Crystal & Symmetry & Case & Theory & Remark & Result & experiment \\
\hline
Ba$_2$HfO$_4$ & I4/mmm, tetragonal & at 4 GPa & DFT (PBE) & - & average volume per atom 16.5 Å^3/atom & - \\
AuFeOSe & Cmme, orthorhombic & - & DFT (PBE) & - & DOS near E$_F$ (about ±0.4 eV) 0.693 states/eV per atom; largest on-site spin moment 3.228 μB & - \\
Sb2SeTe2 & R3m & - & PBE+D3(BJ) & without LO-TO splitting & highest Γ-point phonon frequency 179 cm-1 & Sb2SeTe2 (rhombohedral tetradymite-type, R-3m): highest zone-centre phonon = 168 cm⁻¹ (300 K, polarised micro-Raman) \\
MgCd$_2$S$_3$ & P6$_3$mc, hexagonal & +2% biaxial strain in the (10-10) plane & DFT (PBE) & - & elastic strain energy 4.419 meV atom⁻¹; average of the two in-plane principal stresses (tension taken as positive) 1.540 GPa & - \\
Ag$_2$MnAlF$_7$ & Ima2, orthorhombic & - & PBE+U & - & average volume per atom 13.9 Å^3/atom & - \\
Sb2SSeI2 & Pmn21 & -3% biaxial strain in the (001) plane & PBE+D3(BJ) & - & electron effective mass 0.27 m₀ & - \\
LaYV2O6 & P4/mmm & - & CHGNet 0.3.0 (machine-learned potential) & not the ground state & average volume per atom 12.1 Å^3/atom & - \\
LaSi$_2$TaO$_8$ & I$\bar{4}$m2, tetragonal & at 5 GPa & SevenNet-0+D3(BJ) (machine-learned potential) & - & wavenumber of the lowest-lying optical phonon at the Brillouin zone centre (negative if imaginary) 45.31 cm-1 & - \\
Ti$_2$ZrMoSi$_4$ & Pm, monoclinic & -3% uniaxial strain along [001] & DFT (PBE) & - & DOS near E$_F$ (about ±0.2 eV) 0.601 states/eV per atom; elastic strain energy 7.275 meV atom⁻¹; tension-positive uniaxial stress -4.910 GPa & - \\
CoCl$_2$ & - & isolated sheet, +2% uniaxial strain in its plane, at right angles to a shortest lattice vector & DFT (PBE) & - & wavenumber of the lowest-lying optical phonon at the Brillouin zone centre (negative if imaginary) 146.4 cm-1 & - \\
CoAl$_2$B$_6$ & R$\bar{3}$m, rhombohedral & - & r2SCAN meta-GGA & - & average volume per atom 8.2 Å^3/atom & - \\
ZrI$_4$ & P$\bar{4}$3m, cubic & -1% biaxial strain in the (001) plane & CHGNet 0.3.0+D3(BJ) (machine-learned potential) & - & average volume per atom 44.8 Å^3/atom & - \\